## Heusler Fe₂SnTi (Fm3̄m, no. 225)
HISS results
cell volume per atom: 13 Å³/atom
experiment: volume = 14.01 Å³/atom (diffraction)

## TiSiO₄ (titanium orthosilicate) (F4̄3m, no. 216)
DFT (LDA) results
theoretical energy gap: 4.2 eV

## C₅Ta₆ (C2/m, no. 12)
MACE-MPA-0 (machine-learned potential) results
cell volume per atom: 12 Å³/atom

## Co2NiCu3Sn6 (R-3)
DFT-PBEsol results
remark: without LO-TO splitting
maximum zone-center phonon frequency (no LO-TO splitting): 253 cm⁻¹

## chalcopyrite CdGeP2 (I-42d), -1% biaxial strain in the (110) plane
DFT-PBEsol results
remark: without LO-TO splitting
maximum zone-center phonon frequency (no LO-TO splitting): 385 cm⁻¹

## ordered Sr₀.₅Ca₀.₅S (R3̄m, no. 166)
DFT-PBEsol results
K0: 57 GPa

## CaPRh (P6̄m2, no. 187)
DFT (r2SCAN) results
remark: doubtful
near-Fermi-level density of states (DOS, window half-width ≈ 0.2 eV): 0.703 states/eV per atom

## HfMgSc (P3m1, no. 156)
optPBE-vdW results
ρ0λ within the basal plane: 17.50 10⁻¹⁶ Ω m²
ρλ along the c-axis: 36.02 10⁻¹⁶ Ω m²

## Mn3V2O8 (P-1)
GW (G₀W₀@HSE06) results
theoretical energy gap: 3.0 eV

## Cu₂Si₂Sr (Fmmm, no. 69)
PET-OMAD-S (machine-learned potential) results
GH: 59.18 GPa
polycrystalline Young's modulus (Hill): 144.4 GPa
second-order elastic constant C11: 170.0 GPa
second-order elastic constant C12: 31.22 GPa
second-order elastic constant C13: 52.35 GPa
second-order elastic constant C33: 162.3 GPa

## O₄Sn₃Zn (Pmm2, no. 25)
DFT (r2SCAN) results
theoretical energy gap: 0.6 eV

## NiPt₇ (Fm3̄m, no. 225)
DFT-PBEsol results
cell volume per atom: 15 Å³/atom

## CHf₂N₃Ti₂ (P3̄m1, no. 164)
DFT (r2SCAN) results
electron-phonon resistivity at 300 K: 29 μΩ·cm

## MgTi (P4/nmm, no. 129)
DFT-PBEsol results
lowest ω_opt(Γ) (< 0 if imaginary): 129.1 cm⁻¹

## B₆PSb₅ (P31m, no. 157), +4.5% shear strain between [11-20] and [0001]
DFT-PBEsol results
lowest ω_opt(Γ) (< 0 if imaginary): 97.39 cm⁻¹

## ordered Mg₀.₅Zn₀.₅O (P4/mmm, no. 123), +1% uniaxial strain along [110]
SCAN+rVV10 results
cell volume per atom: 9 Å³/atom